We ran HSE06 on PtGeSe [Pca21] and found that its calculated band-gap energy is 0.92 eV.
When calcium orthogermanate [Pbca] is calculated with HSE06, the calculated band-gap energy is 5.23 eV.
We ran HSE06 on anatase-type SnO2 [I41/amd] and found that its calculated band-gap energy is 3.48 eV. Experiment gives SnO2 (rutile, P42/mnm) a band gap of 3.7 eV (0 K).
We ran rev-vdW-DF2 on BiSbAsTe3SI [Pm] and found that its calculated band-gap energy is 0.52 eV.
When BaIn2O4 [Pna2_1] is calculated with r2SCANh, the calculated band-gap energy is 2.99 eV. In experiments on BaIn2O4 (monoclinic, P21/c), the band gap is 2.8 eV (powder, diffuse reflectance).
We ran HSE06 on In2HfO5 [Pnma] and found that its calculated band-gap energy is 3.12 eV.
When Ag2SiAs2 [I-42d] is calculated with HSE06, the calculated band-gap energy is 0.55 eV.
We ran HSE06 on CsSb3O8 [P-3m1] and found that its calculated band-gap energy is 3.52 eV.
We ran r2SCAN+rVV10 on CsKSb [Pnma] and found that its calculated band-gap energy is 0.54 eV.
We ran HSE06 on NaInSb4 [F222] and found that its calculated band-gap energy is 1.38 eV.
We ran DD-r2SCANH with spin-orbit coupling on HgVO3 [P-1] and found that its calculated band-gap energy is 3.46 eV.
When KGeSb [R-3m] is calculated with r2SCAN+rVV10, the calculated band-gap energy is 0.60 eV.
We ran HSE06 on ZnBiAs [P4_12_12] and found that its calculated band-gap energy is 0.72 eV.
When CaMgSn2Te4 [P4mm] is calculated with HSE06, the calculated band-gap energy is 0.33 eV.
We ran HSE06 on Zr2Co2SnTe [P-4m2] and found that its calculated band-gap energy is 1.40 eV.
When In7As5S3 [R3m] is calculated with G0W0 with spin-orbit coupling, the calculated band-gap energy is 0.90 eV.